We ran PBEsol on Heusler AuAgZn₂ and found that its volume is 15.2 Å^3/atom. In experiments on it, the volume is 15.60 Å³/atom (diffraction).
We ran r2SCAN+rVV10 on NbMoSe₃Te (space group P3m1) and found that its volume is 22.7 Å^3/atom.
We ran PBEsol on ErReNi₄ (space group F4̄3m) (remark: doubtful) and found that its volume is 12.8 Å^3/atom.
We ran PBEsol on KBiO₂ (space group R3̄m) (at 7.5 GPa) and found that its volume is 15.8 Å^3/atom. In the lab, KBiO2 (C2/c) at ambient pressure shows a volume of 18.92 Å³/atom (diffraction).
We ran WC on Sc₂In (space group P6₃/mmc) (-3.6% biaxial strain in the (10-10) plane) and found that its volume is 21.5 Å^3/atom.
We ran PW91 on ordered InP₀.₆As₀.₄ (space group R3m) (at 6 GPa) and found that its volume is 25.7 Å^3/atom.
We ran r2SCAN+rVV10 on SnSi₂Ge₃ (space group P3m1) (+0.5% biaxial strain in the (0001) plane) and found that its volume is 23.7 Å^3/atom.
When NbMoN₂ (space group P3̄m1) (+3% uniaxial strain along [0001]) is calculated with LDA, the volume is 10.2 Å^3/atom.
We ran r2SCAN on Li₂NbSe₂ (space group P4̄m2) (+2.4% biaxial strain in the (001) plane) and found that its volume is 21.0 Å^3/atom.
We ran PBE on ordered Cd₀.₂₅Zn₀.₇₅S (space group P3m1) (+1.5% biaxial strain in the (10-10) plane) and found that its volume is 21.9 Å^3/atom.
When ordered Si₀.₅Ge₀.₅ (space group Imm2) is calculated with PBE, the volume is 22.0 Å^3/atom.
We ran PBEsol on WRhCd₂ (space group Fm3̄m) and found that its volume is 16.5 Å^3/atom.
We ran PBEsol on ordered In₀.₅GaAl₀.₅O₃ (space group R3) (-1.5% uniaxial strain along [0001]) and found that its volume is 10.0 Å^3/atom.
When ordered Mg₀.₂₅Zn₀.₇₅O (space group P3m1) (-3.6% biaxial strain in the (0001) plane) is calculated with PBEsol, the volume is 11.4 Å^3/atom.
When theta-Al₂O₃ (+1% biaxial strain in the (001) plane) is calculated with PET-MAD-S 1.6 (machine-learned potential), the volume is 9.5 Å^3/atom. Measurements on unstrained Al2O3 (C2/m) find a volume of 9.37 Å³/atom (diffraction).
When GdCuInO₄ (space group I4mm) is calculated with PET-OMat-S (machine-learned potential), the volume is 12.5 Å^3/atom.
When Al₃NAsSb (space group P3m1) is calculated with PBEsol, the volume is 20.0 Å^3/atom.
We ran PW91 on BeY₃PS₄ (space group P4̄3m) (-4.5% biaxial strain in the (001) plane) and found that its volume is 21.7 Å^3/atom.
When ordered Sn₀.₅Si₀.₅Se₂ (space group C2) (-3% biaxial strain in the (010) plane) is calculated with PBEsol, the volume is 29.4 Å^3/atom.
We ran r2SCAN on ordered Cd₀.₅Zn₀.₅Se (space group R3m) and found that its volume is 25.7 Å^3/atom.
When Sc2AlGa3N6 (space group Cm) (at 3 GPa) is calculated with PET-OMAD-S (machine-learned potential), the volume is 9.8 Å^3/atom.
We ran SevenNet-l3i5+D3(BJ) (machine-learned potential) on MgI₂ (space group R3̄m) and found that its volume is 33.9 Å^3/atom. When MgI2 (P-3m1) is measured, the volume is 34.18 Å³/atom (150 K, diffraction).
We ran LDA on PrOCl (space group P4/nmm) and found that its volume is 17.1 Å^3/atom. When it is measured, the volume is 18.63 Å³/atom (diffraction).
When Ti₆NbN₇ (space group R3̄m) (-2.25% uniaxial strain along [0001]) is calculated with PET-MAD-S 1.6 (machine-learned potential), the volume is 9.6 Å^3/atom.